Sr5Ag [P4/mmm], under biaxial strain of +2% in the (100) plane, other dimensions fixed
functional: DFT-HSE06
computed E_gap: 0.00 eV

V2GaO6 [C2/m]
functional: DFT-HSE06
computed E_gap: 0.00 eV

La3Cu2Zn4 [C2/m], applied [100]–[010] shear of +2.4%
functional: DFT-HSE06
computed E_gap: 0.00 eV

hexagonal LiO
functional: AM05
computed E_gap: 2.35 eV
experiment: optical gap 3.0 eV (powder, 295 K, UV/Vis diffuse reflectance)

Ag3NbS2Se2 [Cmm2]
functional: DFT-r2SCAN
computed E_gap: 1.68 eV

SbAlCl6 [C2/m], (010)-plane biaxial strain: +1%
functional: GW (G₀W₀@r²SCAN)
computed E_gap: 6.11 eV

1T-HfSe2, +3% [0001] uniaxial strain
functional: MN12-SX
computed E_gap: 1.32 eV
experiment: unstrained HfSe2 (1T octahedral layered, P-3m1): band gap 1.13 eV

C8H10P2 [P2_1/c], at a pressure of 2 GPa
functional: M06-SX
computed E_gap: 4.51 eV

La2NiVO6 [R-3], at 3 GPa
functional: DFT (LDA)
computed E_gap: 0.00 eV

C30H36Br2N2O4 [P-1], at a pressure of 0.5 GPa
functional: HISS
computed E_gap: 2.73 eV

BaSrTiRuO6 [F-43m], +4.5% [111] uniaxial strain
functional: DFT-HSE06
computed E_gap: 0.00 eV

Zr2MoGe2 [P4/mbm], under biaxial strain of +3% in the (100) plane, other dimensions fixed
functional: WC
computed E_gap: 0.00 eV

C12H16Cl4N2O6Pt [P-1]
functional: HSE06+D3(BJ)
computed E_gap: 2.61 eV

Hf2SnS4Se2 [P-3m1]
functional: HSE06+D3(BJ)
computed E_gap: 1.21 eV

CuHfF6 [R-3]
functional: PBEsol+DMFT
computed E_gap: 6.29 eV

NbCrN [P4/nmm]
functional: MN12-SX
computed E_gap: 0.00 eV

C10H6Se2 [P-1]
functional: r²SCAN+D3(BJ)-ATM
computed E_gap: 2.38 eV

Nb4O5 [P4_2/nmc], (110)-plane biaxial strain: -0.8%
functional: DFT-r2SCAN
computed E_gap: 0.00 eV

BaAu2P4 [Fddd], at a pressure of 4 GPa
functional: DFT-HSE06
computed E_gap: 0.72 eV

TiNb4C4 [I4/m], -2% [110] uniaxial strain
functional: DFT-HSE06
computed E_gap: 0.00 eV

ScAgLiAl [F-43m]
functional: MS2
computed E_gap: 0.00 eV

CTe2 [Cmce]
functional: HISS
computed E_gap: 1.54 eV

Cr3Si-type V3Pt, (001)-plane biaxial strain: -1%
functional: MS-PBEl
computed E_gap: 0.00 eV
experiment: unstrained V3Pt (A15, Pm-3n): band gap 0 eV (a metal, no gap)

guanajuatite (Bi2Se3), under biaxial strain of +1.5% in the (001) plane, other dimensions fixed
functional: M06-HF
remark: doubtful: the step to a band edge, which was taken from another method's bands, may not hold here
computed E_gap: 5.97 eV
experiment: unstrained Bi2Se3 (quintuple-layer structure, R-3m): band gap 0.3 eV (ARPES)

Ca2ZnWO6 [Fm-3m]
functional: HSE06@PBE
computed E_gap: 4.85 eV

Cd4Cu2S5O [C2/m], at a pressure of 2.5 GPa
functional: DFT-HSE06
computed E_gap: 0.00 eV

LaB4C4 [P-6m2], (0001)-plane biaxial strain: -1.2%
functional: DFT-r2SCAN
computed E_gap: 0.00 eV

rhombohedral perovskite LaAlO3
functional: LAK
computed E_gap: 4.49 eV
experiment: band gap 5.6 eV (single crystal, optical measurement)

C2Br3N [Cmc2_1], at a pressure of 3 GPa
functional: N12-SX
computed E_gap: 3.82 eV

Be2HgZnS4 [Cm]
functional: DFT-HSE06
computed E_gap: 2.85 eV

SrPbMgH6 [P3m1]
functional: DFT-HSE06
computed E_gap: 2.22 eV

Sn3Ge3Se5Te [P4mm], -1.6% biaxial strain in the (001) plane
functional: DFT-HSE06
computed E_gap: 0.29 eV